Ba2ZrTiO6 (P4/mmm), -1% biaxial strain in the (001) plane by DFT (PBE) → E_strained − E_unstrained 3.027 meV per atom, mean biaxial stress (tension positive) -3.392 GPa
GaSbP2 (P-4m2) by optB88-vdW → V/N 26 A^3/atom
AlCoAg2 (P3m1), at 2.5 GPa by optB88-vdW → DOS within ~0.2 eV of EF 0.613 states/eV per atom, average Fermi velocity 4.124 10⁵ m/s, DOS spin polarization near EF -33.29 %, maximum site-projected spin moment 1.058 μ_B
NiCo2Si6 (I4/mmm), +2% biaxial strain in the (100) plane by GFN1-xTB (tight binding) → E_strained − E_unstrained 5.168 meV per atom, mean biaxial stress (tension positive) 2.879 GPa
zirconium titanate (P-4m2) by DFT (LDA) → theoretical band gap 2.4 eV; vs expt.: ZrTiO4 (alloy, Pbcn): band gap = 3.65 eV (diffuse reflectance at room temperature)
FeB-type titanium monosilicide, +1.5% biaxial strain in the (001) plane by optB88-vdW → DOS within ~0.2 eV of EF 0.322 states/eV per atom
CdCl2-type magnesium chloride, at 4 GPa by PBE+D3(BJ) → unit-cell parameter a 3.524 Å, c lattice constant 16.37 Å, mass per unit volume 2.693 g/cm^3, average nearest-neighbor distance 2.456 Å, shortest Cl–neighbor distance in the first coordination shell 2.456 Å, largest Cl–ligand distance in the first coordination shell 2.456 Å; vs expt.: MgCl2 (chloromagnesite, R-3m) at ambient pressure: a = 3.632, c = 17.795 Å (298 K, X-ray diffraction); MgCl2 (hexagonal, R-3m) at ambient pressure: density = 2320 kg/m³, or 2.32 g/cm³ (298 K)
In2BAs3 (P3m1), +3% biaxial strain in the (0001) plane by DFT (PBE) → V/N 25 A^3/atom